DFT results

| Compound | Symmetry | Case | Functional | Volume [Å³/atom] | experiment |
|---|---|---|---|---|---|
| ordered BiTeCl0.5I0.5 | P3m1 | - | PET-OMAD-S+D3(BJ) (machine-learned potential) | 32.2 | - |
| Cl4 Pb1 Sr1 | R-3m | - | PET-MAD-S 1.6 (machine-learned potential) | 28.6 | - |
| Ge1 Ni1 Ru1 | P63/mmc | - | LDA | 12.5 | - |
| Al1 In1 O3 | R32 | biaxially strained by -1.2% in the (10-10) plane | PBE | 10.8 | - |
| CsCl-type CsAu | Pm-3m | at 8 GPa | r2SCAN | 29.7 | CsAu (Pm-3m) at ambient pressure: volume = 38.60 Å³/atom (293 K, diffraction) |
| Nb1 Si4 Ta2 V1 | Pmmm | - | PBE | 15.2 | - |
| ordered Ta0.4Nb0.6N | C2/m | at 12 GPa | r2SCAN | 10.4 | - |
| ordered Ta0.5Nb0.5C | P-6 | - | SevenNet-0 (machine-learned potential) | 12.3 | - |
| Al1 B2 N3 | Amm2 | at 1 GPa | PBE+D3(BJ) | 10.5 | - |
| Ag1 Nb1 | Pmma | - | PBEsol | 16.8 | - |
| In3 Pd5 | Pbam | biaxially strained by +0.5% in the (010) plane | PET-OMat-S (machine-learned potential) | 17.3 | unstrained In3 Pd5 (Pbam): volume = 16.35 Å³/atom (diffraction) |
| As1 Co1 | P63/mmc | - | SevenNet-l3i5 (machine-learned potential) | 13.8 | As1 Co1 (Cmcm): volume = 13.43 Å³/atom (diffraction) |